GaSb:Be ([Be] = 10^20.1 cm⁻³, growth temperature 700 °C, anion share 0.83) | HSE (33% exact exchange) with PBEsol spin-orbit shift | acceptor level: 0.0107 eV
ScMg2 intermetallic in P-3m1, H at an interstitial site (H_i) | r²SCAN | binding energy of one added H atom: 1.04 eV | volume that one added H atom takes up: 3.3 Å³ | change of the cell's net moment with one H atom added: -1.28 μB
lithium cadmium chloride (Li2CdCl4) in R-3m | G0W0@r²SCAN | calculated band gap by G0W0: 5.74 eV
ThCu2Sn intermetallic in P6_3/mmc | r²SCAN | formation energy: -0.4 eV per atom
HfO2: polar orthorhombic HfO2 with 1 N, 1 Ti and 1 H added, and 1 Hf and 2 O removed, in charge state +2, structure 9bd832 | PBEsol | energy from the start: -0.68 eV
Si: the Si(001) surface with 3 O and 3 H added, structure ca87d4 | PBEsol | energy from the start: -3.06 eV
cesium mercury fluoride (Cs3Hg2F7) in I4/mmm | r²SCAN | density: 6.14 g/cm³ | energy above competing phases: 0 meV/atom | cohesive energy: 3.07 eV/atom
UAsTe in I4/mmm | r²SCAN | volume: 26 Å³ per atom; vs lab value: volume 24.74 Å³/atom (diffraction)
LiSiBS4 in I-4 | r²SCAN | formation energy: -0.8 eV per atom
H|Ge2|Br at +1% strain with 21×10¹² electrons per cm² | r²SCAN | Stark shift of the gap: -49 meV | gate voltage: 2.62 V | capacitance-equivalent thickness: 1.89 nm
ZrAuGa intermetallic in P-6m2 | r²SCAN+rVV10 | density: 10.81 g/cm³ | energy above competing phases: -32 meV/atom | cohesive energy: 4.93 eV/atom | states at Fermi level: 0.30 per eV per atom
Ca3NdNi4 intermetallic in R-3m | r²SCAN | formation energy: -0.2 eV per atom